Simulation summary

We ran MACE-MPA-0 (machine-learned potential) on Ba<sub>2</sub>SnSbO<sub>6</sub> [Fm-3m] (remark: without LO-TO splitting) and found that its top optical phonon is 470 cm-1.

We ran PBEsol on Al<sub>2</sub>NP [P-4m2] (-2.4% uniaxial strain along [100]) and found that its electrons' mean free path at 300 K is 19.30 nm.

Measurements on unstrained ScS (Fm-3m) find a volume of 17.23 Å³/atom (diffraction). We ran PET-OMat-S (machine-learned potential) on rock-salt ScS (+3.6% uniaxial strain along [110]) and found that its volume is 18.0 Å³/atom.

We ran SevenNet-0+D3(BJ) (machine-learned potential) on TaNb<sub>2</sub>S<sub>6</sub>H<sub>3</sub> [Cm] (remark: without LO-TO splitting) and found that its top optical phonon is 2030 cm-1.

We ran r2SCAN on YRu<sub>2</sub>Ge<sub>2</sub> (yttrium ruthenium germanide) [I4/mmm] (on the lattice of CaRu2Ge2) and found that its theoretical band gap is 0.00 eV.

We ran HISS+SOC on Cu<sub>2</sub>HgSiSe<sub>2</sub>Te<sub>2</sub> [C2] and found that its theoretical smallest direct gap is 1.167 eV and its hole mass (harmonic mean over directions) is 0.211 m_e.

When In<sub>2</sub>Bi<sub>2</sub>S<sub>5</sub> (indium bismuth sulfide) [P-3m1] (on the lattice of In2Bi2Se5) is calculated with HSEsol, the theoretical band gap is 0.00 eV.

In experiments on unstrained CMo2 (CMo2 type, hexagonal, P-3m1), the density is 9.06 g/cm³ (x-ray). In experiments on unstrained CMo2 (CMo2 type, pseudohexagonal, P-3m1), a = 3.002, c = 4.729 Å. When CMo2 [P-3m1] (+0.75% biaxial strain in the (10-10) plane) is calculated with r2SCAN, the lattice constant c is 4.682 Å, the density is 8.953 g/cm³, the mean distance to the nearest neighbour is 2.110 Å, the shortest distance from Mo to its first shell of neighbours is 2.110 Å, the longest distance from Mo to its first shell of neighbours is 2.121 Å and the strain normal to the (10-10) plane is -0.525 %.

We ran r2SCAN on the Hf-Zr-Cu compound Hf<sub>4</sub>ZrCu [P4/mmm] and found that its resistivity times mean free path, ρλ (along c) is 18.92 10⁻¹⁶ Ω m².

In the lab, ZnSe (F-43m) shows a band gap of 2.6 eV (0 K). When ZnSe (zinc selenide) [Cmc2<sub>1</sub>] is calculated with M08-SO, the theoretical band gap is 3.95 eV.

We ran r2SCAN+D3(BJ) on Cs<sub>3</sub>K<sub>2</sub>AuSb<sub>2</sub> (cesium potassium gold antimonide) [R-3m] and found that its lowest optical phonon at the zone centre (negative if imaginary) is 36.78 cm⁻¹, its mean electronic relative permittivity is 6.272 and its long-wavelength refractive index (mean over directions) is 2.504.

When the Ta-Ir-In compound TaIr<sub>2</sub>In [I4/mmm] is calculated with r2SCAN+SOC, the energy of formation is -0.45 eV/atom.

We ran HLE16 on Pb3CdSeTe3 [Amm2] (remark: doubtful) and found that its mean electron mass is 0.34 m_e.

We ran r2SCAN on Ag3SbTe3 [R3c] and found that its lowest optical phonon at the zone centre (negative if imaginary) is 10.49 cm⁻¹.

We ran rVV10 on ordered TiPtCuIn<sub>0.5</sub>Al<sub>0.5</sub> [P-4m2] and found that its density of states within about 0.2 eV of the Fermi level is 0.480 states/eV per atom.

When CdRhF<sub>6</sub> (cadmium rhodium fluoride) [R-3] is calculated with mBEEF, the net moment is 0.12 μB/atom.